Calculated properties

crystal & symmetry & system & functional & result & experiment \\
\hline
Sc$_2$HfLi & #123 & - & DFT-PBEsol & density 5.156 g/cm³; mean distance to the nearest neighbour 3.101 Å; lattice constant a 3.159 Å; lattice constant c 8.885 Å; mean distance from the Li site to its 12 nearest neighbours 3.200 Å & - \\
Al$_6$P$_5$As & #21 & +1.6% strain applied along the [010] axis & DFT-PBEsol & energy relative to the unstrained cell 1.352 meV/atom; uniaxial stress, positive in tension 1.339 GPa & - \\
ZnCdGe2P3As & P1 & - & HISS & calculated smallest direct gap 1.986 eV & - \\
Bi$_2$Te$_3$ & #12 & - & DFT (LDA) & volume 33.2 Å³ per atom & Bi2Te3 (R-3m): volume = 33.95 Å³/atom (diffraction) \\
Mo$_2$SeTe$_3$ & #6 & - & rVV10 & density of states within about 0.2 eV of the Fermi level 0.335 states/eV per atom; shear modulus (Hill average) 19.89 GPa; Young's modulus (Hill average) 51.24 GPa; Poisson's ratio (Hill average) 0.288 & - \\
LaPtGa3 & I4mm & - & DFT-HSE06 & formation energy -0.96 eV per atom & - \\
Li$_3$CuAg$_2$At$_6$ & #157 & - & PET-MAD-S 1.6 (machine-learned potential) & volume 36.2 Å³ per atom & - \\
AlGeP & #156 & - & SCAN+rVV10 & formation energy -0.43 eV per atom & - \\